First-principles data

[PET-OMAD-S (machine-learned potential)] KF in Fm-3m, at 5 GPa: vL (polycrystal) = 5.458 km s⁻¹, transverse sound velocity vt of the polycrystalline aggregate = 2.765 km s⁻¹, elastic Debye temperature θD = 361.5 K [measured: KF (Fm-3m) at ambient pressure: longitudinal speed of sound 4.641 km/s (298 K), transverse speed of sound 2.587 km/s (298 K), Debye temperature 336 K (measured at about half the Debye temperature)]
[GGA-PBEsol] orthorhombic PdLi2O2 in Immm, -2.25% strain applied along the [010] axis: vL (polycrystal) = 5.818 km s⁻¹, transverse sound velocity vt of the polycrystalline aggregate = 3.070 km s⁻¹, elastic Debye temperature θD = 472.2 K
[PET-MAD-S 1.6 (machine-learned potential)] antifluorite K2PtCl6 in Fm-3m: vL (polycrystal) = 2.826 km s⁻¹, transverse sound velocity vt of the polycrystalline aggregate = 1.575 km s⁻¹, elastic Debye temperature θD = 175.9 K
[GGA-PBEsol] cubic Ca4TeS3 in Pm-3m: vL (polycrystal) = 5.612 km s⁻¹, transverse sound velocity vt of the polycrystalline aggregate = 3.330 km s⁻¹, elastic Debye temperature θD = 376.3 K
[GGA-PBEsol] half-Heusler InLiSi: vL (polycrystal) = 5.171 km s⁻¹, transverse sound velocity vt of the polycrystalline aggregate = 3.193 km s⁻¹, elastic Debye temperature θD = 387.4 K
[PET-OMAD-S (machine-learned potential)] pyrite iron disulfide in Pa-3: vL (polycrystal) = 8.028 km s⁻¹, transverse sound velocity vt of the polycrystalline aggregate = 4.938 km s⁻¹, elastic Debye temperature θD = 697.4 K [measured: longitudinal speed of sound 8.1 km/s (pyrite, isotropic polycrystalline average), transverse speed of sound 5.18 km/s (pyrite), Debye temperature 645 K (calorimetric, from T^3 region of heat capacity)]
[PET-OMAD-S (machine-learned potential)] LiF in Fm-3m, at 15 GPa: vL (polycrystal) = 8.574 km s⁻¹, transverse sound velocity vt of the polycrystalline aggregate = 5.061 km s⁻¹, elastic Debye temperature θD = 877.5 K [measured: LiF (Fm-3m) at ambient pressure: transverse speed of sound 4.31 km/s, Debye temperature 700 K (273 K, from elastic constants); LiF (rock salt, Fm-3m) at ambient pressure: longitudinal speed of sound 7.203 km/s (297 K, adiabatic, Hill average from single-crystal constants, resonance)]
[PET-OMAD-S (machine-learned potential)] cubic In4SbAs3 in P-43m: vL (polycrystal) = 3.879 km s⁻¹, transverse sound velocity vt of the polycrystalline aggregate = 2.097 km s⁻¹, elastic Debye temperature θD = 224.8 K
[GGA-PBEsol] antifluorite lithium sulfide in Fm-3m: vL (polycrystal) = 7.202 km s⁻¹, transverse sound velocity vt of the polycrystalline aggregate = 4.467 km s⁻¹, elastic Debye temperature θD = 593.7 K
[PET-OMAD-S (machine-learned potential)] B1 yttrium nitride: vL (polycrystal) = 7.301 km s⁻¹, transverse sound velocity vt of the polycrystalline aggregate = 4.505 km s⁻¹, elastic Debye temperature θD = 609.5 K
[PET-OMAD-S (machine-learned potential)] B2 ScCd in Pm-3m: vL (polycrystal) = 4.209 km s⁻¹, transverse sound velocity vt of the polycrystalline aggregate = 2.196 km s⁻¹, elastic Debye temperature θD = 264.6 K
[EAM (force field)] cubic Al2CuCo in Fm-3m: vL (polycrystal) = 4.456 km s⁻¹, transverse sound velocity vt of the polycrystalline aggregate = 1.972 km s⁻¹, elastic Debye temperature θD = 279.4 K
[GFN1-xTB (tight binding)] iridium: vL (polycrystal) = 4.129 km s⁻¹, transverse sound velocity vt of the polycrystalline aggregate = 2.284 km s⁻¹, elastic Debye temperature θD = 305.5 K [measured: longitudinal speed of sound 5.38 km/s (298 K), transverse speed of sound 3050 m/s (fcc), Debye temperature 430 K (fcc)]
[PET-OMAD-S (machine-learned potential)] cubic Al2IrLi in Fm-3m: vL (polycrystal) = 5.106 km s⁻¹, transverse sound velocity vt of the polycrystalline aggregate = 2.651 km s⁻¹, elastic Debye temperature θD = 371.7 K
[PET-OMAD-S (machine-learned potential)] fluorite-type barium fluoride, under 8 GPa: vL (polycrystal) = 4.693 km s⁻¹, transverse sound velocity vt of the polycrystalline aggregate = 1.845 km s⁻¹, elastic Debye temperature θD = 239.6 K [measured: BaF2 (cubic, Fm-3m) at ambient pressure: Debye temperature 282 K; BaF2 (fluorite, Fm-3m) at ambient pressure: longitudinal speed of sound 4.342 km/s (298 K, Hill average, pulse superposition), transverse speed of sound 2.284 km/s (298 K, Hill average, pulse superposition)]
[GGA-PBEsol] cubic NbTi3C4 in Pm-3m: vL (polycrystal) = 9.773 km s⁻¹, transverse sound velocity vt of the polycrystalline aggregate = 5.917 km s⁻¹, elastic Debye temperature θD = 897.5 K
[GGA-PBEsol] trigonal AlBNP in P3m1, -1% strain applied along the [1-100] axis: vL (polycrystal) = 10.44 km s⁻¹, transverse sound velocity vt of the polycrystalline aggregate = 6.177 km s⁻¹, elastic Debye temperature θD = 906.3 K
[GGA-PBEsol] cubic RuWSi in F-43m: vL (polycrystal) = 5.739 km s⁻¹, transverse sound velocity vt of the polycrystalline aggregate = 2.817 km s⁻¹, elastic Debye temperature θD = 373.6 K
[PET-OMAD-S (machine-learned potential)] rock-salt SrS in Fm-3m: vL (polycrystal) = 5.023 km s⁻¹, transverse sound velocity vt of the polycrystalline aggregate = 2.934 km s⁻¹, elastic Debye temperature θD = 324.5 K
[PET-OMAD-S (machine-learned potential)] rock-salt calcium sulfide, under 2 GPa: vL (polycrystal) = 6.604 km s⁻¹, transverse sound velocity vt of the polycrystalline aggregate = 3.916 km s⁻¹, elastic Debye temperature θD = 463.3 K
[GGA-PBEsol] w-boron nitride, shear strain of +3% between the [1-100] and [0001] directions: vL (polycrystal) = 16.08 km s⁻¹, transverse sound velocity vt of the polycrystalline aggregate = 10.55 km s⁻¹, elastic Debye temperature θD = 1906 K [measured: unstrained BN (w-BN (wurtzite), P63mc): Debye temperature 1460 K; unstrained BN (wurtzite, P63mc): longitudinal speed of sound 16000 m/s (orientational average, inelastic X-ray scattering), transverse speed of sound 11450 m/s (orientational average, inelastic X-ray scattering)]
[rigid-ion Morse (force field)] zinc aluminate spinel in Fd-3m: vL (polycrystal) = 8.585 km s⁻¹, transverse sound velocity vt of the polycrystalline aggregate = 4.325 km s⁻¹, elastic Debye temperature θD = 686.1 K
[GGA-PBEsol] rock-salt strontium oxide in Fm-3m: vL (polycrystal) = 5.846 km s⁻¹, transverse sound velocity vt of the polycrystalline aggregate = 3.433 km s⁻¹, elastic Debye temperature θD = 441.4 K [measured: longitudinal speed of sound 5.674 km/s (300 K, Hill average of single-crystal elastic constants), transverse speed of sound 3.49 km/s (240 K, Hill average of single-crystal elastic constants), Debye temperature 438.5 K (rock salt, 296 K, from elastic constants, Hill average of single-crystal elastic constants, ultrasonic pulse)]
[PET-OMAD-S (machine-learned potential)] B2 rhodium aluminide, under 1.5 GPa: vL (polycrystal) = 6.334 km s⁻¹, transverse sound velocity vt of the polycrystalline aggregate = 3.504 km s⁻¹, elastic Debye temperature θD = 494.4 K